Simulation summary

compound & symmetry & system & experiment & functional & remark & computed band gap [eV] \\
\hline
CN3TaZr3 & Amm2, no. 38 & - & - & rMS-RPBEl & - & 0.00 \\
BaS3 & P-421m & +0.5% biaxial strain in the (001) plane & BaS3 (P-421m): band gap 2.51 eV (nanostructure, diffuse reflectance) & DFT (LDA) & - & 1.23 \\
chalcopyrite cadmium tin arsenide & I-42d, no. 122 & +1.6% biaxial strain in the (110) plane & unstrained CdSnAs2 (chalcopyrite, I-42d): band gap 0.26 eV (0 K) & DFT (r2SCAN) & - & 0.00 \\
Cu5GaZr & P4/mmm, no. 123 & - & - & hybrid DFT (HSE06) & doubtful: it relaxed to a cell whose proportions differ from the given one's by over 8% & 0.00 \\
MoSi8VW2 & P4/mmm, no. 123 & - & - & hybrid DFT (HSE06) & - & 0.00 \\
IGZO (InGaZnO4) & R3m, no. 160 & - & InGaZnO4 (R-3m): band gap 3.27 eV (powder, optical gap) & GW (G₀W₀@r2SCAN) & - & 3.11 \\
AsBi2N & P4/mmm, no. 123 & - & - & hybrid DFT (HSE06) & - & 0.00 \\
B3N2P & I-4m2 & at 9 GPa & - & DFT (LDA) & - & 1.24 \\
BiLu2N & P4/nmm, no. 129 & - & - & hybrid DFT (HSE06) & - & 0.00 \\
lithium tetraselenophosphate (Li3PSe4) & P-43m, no. 215 & on the lattice of Li3PS4 & - & hybrid DFT (HSE06) & - & 2.90 \\
Al3PAs2 & P3m1 & at 6 GPa & - & RS-DDH & - & 1.90 \\
lithium aluminum selenide (LiAlSe2) & I4/mcm, no. 140 & - & LiAlSe2 (Pna21): band gap 3.6 eV (powder, optical band gap) & GW (G₀W₀@HSE06) & - & 3.83 \\